compound  space group  system  functional  remark  result  measured
Ti2N2BrI  Pmm2  -  r2SCAN+D3(BJ)  -  Voigt–Reuss–Hill shear modulus 34.55 GPa; isotropic Young's modulus in the Voigt–Reuss–Hill (VRH) scheme 83.88 GPa; Poisson's ratio ν<sub>H</sub> in the Hill approximation 0.214  -
LiAgScAlSe<sub>4</sub>  Ama2, #40  -  PET-MAD-S 1.6 (machine-learned potential)  -  Voigt–Reuss–Hill shear modulus 11.53 GPa; isotropic Young's modulus in the Voigt–Reuss–Hill (VRH) scheme 31.47 GPa; highest Γ-point phonon frequency of the simulation cell 393.7 cm-1; total-energy difference E − E(ordered I-4) 75.63 meV atom⁻¹; Poisson's ratio ν<sub>H</sub> in the Hill approximation 0.365; longitudinal wave speed c<sub>L</sub> in a polycrystal 3.649 km s⁻¹  -
skippenite (Bi<sub>2</sub>Se<sub>2</sub>Te)  R-3m, #166  -  rVV10  -  Voigt–Reuss–Hill shear modulus 21.08 GPa; isotropic Young's modulus in the Voigt–Reuss–Hill (VRH) scheme 53.27 GPa; relative total energy (Pm phase taken as zero) 9.28 meV atom⁻¹; Poisson's ratio ν<sub>H</sub> in the Hill approximation 0.264  -
lanthanum indium bismuth telluride (LaIn<sub>2</sub>BiTe<sub>4</sub>)  P2/m, #10  -  N12  -  Voigt–Reuss–Hill shear modulus 15.21 GPa; isotropic Young's modulus in the Voigt–Reuss–Hill (VRH) scheme 38.55 GPa; Poisson's ratio ν<sub>H</sub> in the Hill approximation 0.268; longitudinal wave speed c<sub>L</sub> in a polycrystal 2.728 km s⁻¹; transverse wave speed c<sub>T</sub> in a polycrystalline solid 1.537 km s⁻¹; Debye temperature from elastic constants 155.5 K  -
intermetallic Pt<sub>3</sub>CuZn<sub>4</sub>  Cmcm, #63  -  PET-OMat-S (machine-learned potential)  -  Voigt–Reuss–Hill shear modulus 56.53 GPa; isotropic Young's modulus in the Voigt–Reuss–Hill (VRH) scheme 151.3 GPa; Poisson's ratio ν<sub>H</sub> in the Hill approximation 0.338; longitudinal wave speed c<sub>L</sub> in a polycrystal 4.183 km s⁻¹; transverse wave speed c<sub>T</sub> in a polycrystalline solid 2.069 km s⁻¹; Debye temperature from elastic constants 284.8 K  -
barium zirconium oxide (Ba<sub>2</sub>Zr<sub>2</sub>O<sub>5</sub>)  P4/mmm, #123  -  SevenNet-0 (machine-learned potential)  -  Voigt–Reuss–Hill shear modulus 58.57 GPa; isotropic Young's modulus in the Voigt–Reuss–Hill (VRH) scheme 150.2 GPa; c<sub>11</sub> 279.2 GPa; c<sub>12</sub> 85.10 GPa; c<sub>13</sub> 60.90 GPa; c<sub>33</sub> 135.1 GPa  -
intermetallic MnFe<sub>2</sub>In<sub>3</sub>  P4/mmm, #123  -  PET-OMat-S (machine-learned potential)  not the ground state  Voigt–Reuss–Hill shear modulus 27.31 GPa; isotropic Young's modulus in the Voigt–Reuss–Hill (VRH) scheme 72.91 GPa; c<sub>11</sub> 127.7 GPa; c<sub>12</sub> 44.25 GPa; c<sub>13</sub> 66.95 GPa; c<sub>33</sub> 72.28 GPa  -
IrMn8  I4/mmm  on the lattice of IrNi8  r2SCAN  -  Voigt–Reuss–Hill shear modulus 148.1 GPa; isotropic Young's modulus in the Voigt–Reuss–Hill (VRH) scheme 381.4 GPa; c<sub>11</sub> 542.3 GPa; c<sub>12</sub> 131.0 GPa; c<sub>13</sub> 229.2 GPa; c<sub>33</sub> 428.9 GPa  -
CdHg3BeTe5  R3m  -  MACE-MPA-0+D3(BJ) (machine-learned potential)  -  Voigt–Reuss–Hill shear modulus 12.60 GPa; isotropic Young's modulus in the Voigt–Reuss–Hill (VRH) scheme 34.44 GPa; c<sub>11</sub> 61.45 GPa; c<sub>12</sub> 35.03 GPa; c<sub>13</sub> 29.13 GPa; c<sub>33</sub> 80.51 GPa  -
potassium metatantalate (KTaO<sub>3</sub>)  Pm-3m, #221  -  BLYP  -  Voigt–Reuss–Hill shear modulus 119.7 GPa; isotropic Young's modulus in the Voigt–Reuss–Hill (VRH) scheme 292.9 GPa; c<sub>11</sub> 392.0 GPa; c<sub>12</sub> 69.26 GPa; c<sub>44</sub> 97.83 GPa  shear modulus = 124 GPa, Young's modulus = 316 GPa, C11 = 434.4 GPa (cubic perovskite, single crystal, Brillouin scattering), C12 = 102.7 GPa (cubic perovskite, single crystal, Brillouin scattering), C44 = 109 GPa (cubic, single crystal, 298 K)
C<sub>12</sub>H<sub>10</sub>Br<sub>2</sub>CdN<sub>2</sub>O<sub>4</sub>  P-1, #2  -  rVV10  -  Voigt–Reuss–Hill shear modulus 5.79 GPa; isotropic Young's modulus in the Voigt–Reuss–Hill (VRH) scheme 15.56 GPa; Poisson's ratio ν<sub>H</sub> in the Hill approximation 0.344  -
Mg<sub>2</sub>MnPN<sub>4</sub>  Fmm2, #42  -  r2SCAN  -  Voigt–Reuss–Hill shear modulus 86.53 GPa; isotropic Young's modulus in the Voigt–Reuss–Hill (VRH) scheme 220.8 GPa; highest Γ-point phonon frequency of the simulation cell 896.4 cm-1; largest atomic spin magnetic moment 3.458 Bohr magnetons; Poisson's ratio ν<sub>H</sub> in the Hill approximation 0.276; longitudinal wave speed c<sub>L</sub> in a polycrystal 8.862 km s⁻¹  -
intermetallic TaMnPd<sub>6</sub>  P4/mmm, #123  -  MACE-MPA-0 (machine-learned potential)  -  Voigt–Reuss–Hill shear modulus 87.22 GPa; isotropic Young's modulus in the Voigt–Reuss–Hill (VRH) scheme 226.8 GPa; c<sub>11</sub> 318.5 GPa; c<sub>12</sub> 101.5 GPa; c<sub>13</sub> 146.8 GPa; c<sub>33</sub> 276.9 GPa  -
Ga<sub>5</sub>Al<sub>2</sub>As<sub>4</sub>P<sub>3</sub>  R3m, #160  -  PET-OMAD-S (machine-learned potential)  -  Voigt–Reuss–Hill shear modulus 39.67 GPa; isotropic Young's modulus in the Voigt–Reuss–Hill (VRH) scheme 100.3 GPa; c<sub>11</sub> 132.3 GPa; c<sub>12</sub> 45.16 GPa; c<sub>13</sub> 35.73 GPa; c<sub>33</sub> 140.1 GPa  -
TaMoPt8  Cmmm  -  EAM (force field)  -  Voigt–Reuss–Hill shear modulus 41.40 GPa; isotropic Young's modulus in the Voigt–Reuss–Hill (VRH) scheme 116.9 GPa; Poisson's ratio ν<sub>H</sub> in the Hill approximation 0.412; longitudinal wave speed c<sub>L</sub> in a polycrystal 3.740 km s⁻¹; transverse wave speed c<sub>T</sub> in a polycrystalline solid 1.446 km s⁻¹; Debye temperature from elastic constants 196.2 K  -
CdHgZn6Te8  Cm  -  PET-OMAD-S (machine-learned potential)  -  Voigt–Reuss–Hill shear modulus 19.37 GPa; isotropic Young's modulus in the Voigt–Reuss–Hill (VRH) scheme 50.89 GPa; Poisson's ratio ν<sub>H</sub> in the Hill approximation 0.314; longitudinal wave speed c<sub>L</sub> in a polycrystal 3.431 km s⁻¹; transverse wave speed c<sub>T</sub> in a polycrystalline solid 1.788 km s⁻¹; Debye temperature from elastic constants 192.6 K  -
intermetallic WPt<sub>4</sub>Cu<sub>3</sub>  I4/mmm, #139  -  PET-OMat-S (machine-learned potential)  -  Voigt–Reuss–Hill shear modulus 75.10 GPa; isotropic Young's modulus in the Voigt–Reuss–Hill (VRH) scheme 200.5 GPa; c<sub>11</sub> 276.8 GPa; c<sub>12</sub> 178.1 GPa; c<sub>13</sub> 163.0 GPa; c<sub>33</sub> 263.4 GPa  -
rubidium thallium zinc phosphide (RbTlZn<sub>2</sub>P<sub>2</sub>)  P-3m1, #164  -  PBEsol  -  Voigt–Reuss–Hill shear modulus 27.39 GPa; isotropic Young's modulus in the Voigt–Reuss–Hill (VRH) scheme 68.11 GPa; c<sub>11</sub> 114.5 GPa; c<sub>12</sub> 39.46 GPa; c<sub>13</sub> 17.14 GPa  -
Rb<sub>2</sub>SeI<sub>6</sub>  Fm-3m, #225  -  PET-MAD-S 1.6 (machine-learned potential)  -  Voigt–Reuss–Hill shear modulus 5.93 GPa; isotropic Young's modulus in the Voigt–Reuss–Hill (VRH) scheme 15.12 GPa; c<sub>11</sub> 16.83 GPa; c<sub>12</sub> 8.37 GPa; c<sub>44</sub> 7.44 GPa; Poisson's ratio ν<sub>H</sub> in the Hill approximation 0.275  -
C13H6F4O4Se  P212121  -  rVV10  -  Voigt–Reuss–Hill shear modulus 5.40 GPa; isotropic Young's modulus in the Voigt–Reuss–Hill (VRH) scheme 14.41 GPa; Poisson's ratio ν<sub>H</sub> in the Hill approximation 0.333  -
intermetallic Cu<sub>7</sub>Ag<sub>2</sub>  P-31m, #162  -  MACE-MPA-0 (machine-learned potential)  -  Voigt–Reuss–Hill shear modulus 39.32 GPa; isotropic Young's modulus in the Voigt–Reuss–Hill (VRH) scheme 106.2 GPa; c<sub>11</sub> 186.2 GPa; c<sub>12</sub> 94.20 GPa; c<sub>13</sub> 75.47 GPa; c<sub>33</sub> 200.2 GPa  -
GeSi7C2  Imm2  -  PET-OMat-S (machine-learned potential)  -  Voigt–Reuss–Hill shear modulus 69.86 GPa; isotropic Young's modulus in the Voigt–Reuss–Hill (VRH) scheme 172.5 GPa; Poisson's ratio ν<sub>H</sub> in the Hill approximation 0.234; estimated Vickers hardness (empirical correlation) 10.55 GPa; longitudinal wave speed c<sub>L</sub> in a polycrystal 8.112 km s⁻¹; transverse wave speed c<sub>T</sub> in a polycrystalline solid 4.778 km s⁻¹  -
gold scandium oxide (AuScO<sub>2</sub>)  R-3m, #166  -  SevenNet-l3i5 (machine-learned potential)  -  Voigt–Reuss–Hill shear modulus 35.09 GPa; isotropic Young's modulus in the Voigt–Reuss–Hill (VRH) scheme 96.69 GPa; c<sub>11</sub> 171.9 GPa; c<sub>12</sub> 76.77 GPa; c<sub>13</sub> 114.4 GPa; c<sub>33</sub> 306.1 GPa  -
intermetallic AgAl<sub>7</sub>  Fm-3m, #225  -  MACE-MPA-0 (machine-learned potential)  -  Voigt–Reuss–Hill shear modulus 22.38 GPa; isotropic Young's modulus in the Voigt–Reuss–Hill (VRH) scheme 61.59 GPa; c<sub>11</sub> 121.2 GPa; c<sub>12</sub> 63.57 GPa; c<sub>44</sub> 18.87 GPa; Poisson's ratio ν<sub>H</sub> in the Hill approximation 0.376  -